HSE06 gives MgZn$_2$Te$_3$ (P3m1) a calculated minimum direct band gap of 2.250 eV.

optB86b-vdW gives SnGeO$_4$ (Pmmm) (+4.5% axial strain along [100] at fixed cross-section) a calculated minimum direct band gap of 0.366 eV.

HSE06 gives Mg2Zn2S3Te (Amm2) (at 4 GPa) a calculated minimum direct band gap of 2.071 eV.

HSE06 gives Sr2ZrPbO6 (Pm) a calculated minimum direct band gap of 3.493 eV.

mBJ predicts that MgCdO$_2$ (R3m) (+2.4% biaxial strain parallel to (0001)) has a calculated minimum direct band gap of 2.449 eV.

HSE12s predicts that CdZn$_5$S$_4$Te$_2$ (P3m1) has a calculated minimum direct band gap of 0.497 eV.

evGW@r2SCAN gives Ga$_2$Hf$_2$O$_7$ (C2/m) a calculated minimum direct band gap of 5.046 eV.

HSE06 predicts that Sc3InN4 (Pmmm) (+2.4% biaxial strain in the (010) plane) has a calculated minimum direct band gap of 1.761 eV.

HSE06 predicts that SrMgS$_2$ (P4/mmm) (in the CaMgS$_2$ lattice) has a calculated minimum direct band gap of 3.055 eV.

WC gives PbMoSe4 (I41/a) a calculated minimum direct band gap of 0.445 eV.

HISS+SOC predicts that Cs2SnCl2I2 (I4/mmm) (+1.6% biaxial strain in the (100) plane) has a calculated minimum direct band gap of 2.149 eV, an E$_{strained}$ − E$_{unstrained}$ of 2.033 meV/atom and a mean in-plane stress σ$_∥$ (positive = tensile) of 0.450 GPa. Experiment gives unstrained Cs2SnCl2I2 (I4/mmm) an optical gap of 2.62 eV.

MGGAC gives AuGaSe$_2$ (P4$_2$/m) (under biaxial strain of +2% in the (110) plane, other dimensions fixed) a calculated minimum direct band gap of 3.512 eV.